Q: What does r²SCAN give for monoclinic Lu-Pd-Ag-Au compound Lu3Pd6Ag2Au in C2/m, #12?
A: The volume is 17.2 Å^3/atom.

Task: estimate the r²SCAN result for monoclinic In6Al2Sb5As3 in Cm, #8.
Answer: volume 31.0 Å^3/atom

Task: estimate the r²SCAN+SOC result for triclinic Sr4ZrPb3O12 (strontium zirconium lead oxide) in P-1, #2 (ε_biax = +1.6% in the (010) plane).
Answer: volume 14.7 Å^3/atom

Task: estimate the r²SCAN result for tetragonal BaAuSi3 (barium gold silicide) in I4mm, #107.
Answer: volume 20.6 Å^3/atom

Q: What does HSE06 give for PtAg in Pm-3m?
A: The volume is 16.3 Å^3/atom.

Task: estimate the r²SCAN result for cubic Ca2AlNbO6 (calcium aluminum niobium oxide) in Fm-3m, #225.
Answer: volume 11.3 Å^3/atom

Task: estimate the HISS result for monoclinic Ca2N2H in C2/c, #15.
Answer: volume 14.7 Å^3/atom

As measured, unstrained MnNi3 (Pm-3m) has a volume of 11.60 Å³/atom (diffraction).
Q: What does r²SCAN give for L12 MnNi3 in Pm-3m (+1.6% biaxial strain in the (001) plane)?
A: The volume is 11.3 Å^3/atom.

Experimentally, Mg2Si (Fm-3m) has a volume of 21.34 Å³/atom (diffraction).
Q: What does PBEsol give for cubic magnesium silicide (Mg2Si) in Fm-3m, #225?
A: The volume is 21.1 Å^3/atom.

Q: What does SCAN+rVV10 give for rhombohedral Na2TiTeO6 in R3, #146?
A: The volume is 12.1 Å^3/atom.

Task: estimate the PBEsol+D3(BJ) result for trigonal CsPbGaCl6 (cesium lead gallium chloride) in P312, #149.
Answer: volume 32.4 Å^3/atom

Task: estimate the HSE06 result for rhombohedral ScInSe2 (scandium indium selenide) in R-3m, #166.
Answer: volume 25.6 Å^3/atom

Q: What does PET-OMat-S (machine-learned potential) give for tetragonal Zn3S2Se in I-4m2, #119 (ε_biax = -0.5% in the (100) plane)?
A: The volume is 21.2 Å^3/atom.

Task: estimate the HSE12 result for tetragonal Hf-Ti-Au compound HfTiAu2 in P4mm, #99 (ε_biax = -2.25% in the (001) plane).
Answer: volume 17.7 Å^3/atom

Task: estimate the LDA+SOC result for hexagonal Ru-Rh-Ag compound Ru4RhAg in P-6m2, #187.
Answer: volume 13.6 Å^3/atom

Task: estimate the LDA result for rhombohedral TiAsPS6 in R3, #146.
Answer: volume 21.4 Å^3/atom